compound	space group	case	method	result	expt.
PbAu2O5	P1	-	r²SCAN+rVV10	formation energy -0.49 eV/atom	-
Al₂Ru₃MnZr₆O₂	Imm2	-	PBEsol+DMFT at 600 K with a fixed double counting	magnetic ions' share of the states at the poorer edge of the gap by DMFT, taken as 0 if there is no gap or a wide band sets it 0.00 %	-
LiMn2Ti2VO8	P43212	-	r²SCAN+U	formation energy -2.74 eV/atom	-
V₂Ti₂O₇	C2/m	-	r²SCAN+U	magnetic moment 0.00 μB/atom	-
RuW₂Si₃	Pma2	-	DFT (r2SCAN)	formation energy -0.29 eV/atom	-
lithium nickel oxide (LiNiO₂)	I4₁/a	-	r²SCAN+U	theoretical least direct gap 1.12 eV	LiNiO2 (R-3m): band gap = 0.4 eV (powder)
simple cubic tin	-	nonmagnetic calculation	DFT (r2SCAN)	formation energy 0.14 eV/atom	Sn (grey, Fd-3m): formation enthalpy = -2 kJ/mol (298 K)
Be₈SiC₅	P4̄m2	-	hybrid DFT (HSE06)	theoretical least direct gap 1.55 eV	-
BiPt₂Y₅	Amm2	-	DFT (r2SCAN)	volume 28.0 Å³/atom	-
Ba3Zn3Bi4	Pnma	-	DFT (r2SCAN)	formation energy -0.65 eV/atom	-
UPaLiO₆	C2/m	-	DFT (r2SCAN)	volume 12.4 Å³/atom	-
VCr₄CuS₈	Pmma	-	DFT (r2SCAN)	magnetic moment 1.00 μB/atom	-
K2Cd4MnO4(ClO4)(OH)8	P1	-	DFT (r2SCAN)	magnetic moment 0.00 μB/atom	-
IrRhMn₄	P4/mmm	-	DFT (r2SCAN)	magnetic moment 0.01 μB/atom	-
Ag₃KSe₂	C2/m	-	r²SCAN+rVV10	formation energy -0.50 eV/atom	-
In₂SiO₅	P2₁/c	-	DFT (r2SCAN)	volume 11.6 Å³/atom	-
YMnScS4	Imma	-	DFT (r2SCAN)	largest atomic moment 4.25 μB; magnetisation 0.00 T; lead of parallel spins over the best other order -6 meV per magnetic atom	-
BiTl₉Te₆	I4/m	-	r²SCAN+rVV10	theoretical band gap 0.71 eV	-
ScGeO₅B	P2₁/c	-	r²SCAN+rVV10	density 4.49 g/cm³; energy above competing phases 28 meV/atom; cohesive energy 6.37 eV/atom	-
Ta₂BC	Cmcm	(101) surface	DFT (r2SCAN)	surface energy 2.28 J/m2	-
Ag2GaBO4	P-1	-	DFT (r2SCAN)	formation energy -1.51 eV/atom	-
Al₆Ga₂Co	P6̄2m	-	DFT (r2SCAN)	shear modulus 44 GPa; Young's modulus 113 GPa	-
Cd₁₇Br₃₂	R3̄m	-	r²SCAN+rVV10	density 5.26 g/cm³; energy above competing phases 34 meV/atom; cohesive energy 2.42 eV/atom	-
HfY₃SrN₅	P2₁/m	-	r²SCAN+rVV10	formation energy -1.88 eV/atom	-